| Crystal | Symmetry | System | Functional | Result | experiment |
|---|---|---|---|---|---|
| WTaTe4 | - | freestanding sheet | PBE | formation energy -0.19 eV/atom | - |
| orthorhombic PdNi3 | Pmmn, #59 | in the ferromagnetic phase | r2SCAN | density of states within about 0.2 eV of the Fermi level 1.225 states/eV per atom; spin polarisation near the Fermi level -76.92 %; largest spin moment on one atom 0.838 μB | - |
| γ-CuI | F-43m | - | PBE+D3(BJ) | volume 27.0 Å³/atom | volume 29.08 Å³/atom (diffraction) |
| trigonal ordered Ga0.5Al0.5N | P3m1, #156 | P3m1 ordering, 50% unlike pairs | HSE06@PBE | theoretical band gap 4.22 eV | - |
| tetragonal Al2BiScO6 | P4/mmm, #123 | - | PBEsol | theoretical band gap 2.32 eV | - |
| InGaAl2N4 | P-4m2 | - | r2SCAN | bulk modulus 188 GPa | - |
| hexagonal ordered W0.25Mo0.75Te2 | P-6m2, #187 | - | HSE06 | theoretical band gap 1.13 eV | - |
| AuIn | R-3m | - | PBEsol | density of states within about 0.2 eV of the Fermi level 0.349 states/eV per atom; mean Fermi velocity 12.92 10⁵ m/s; energy relative to the Cmmm structure -14.42 meV/atom | - |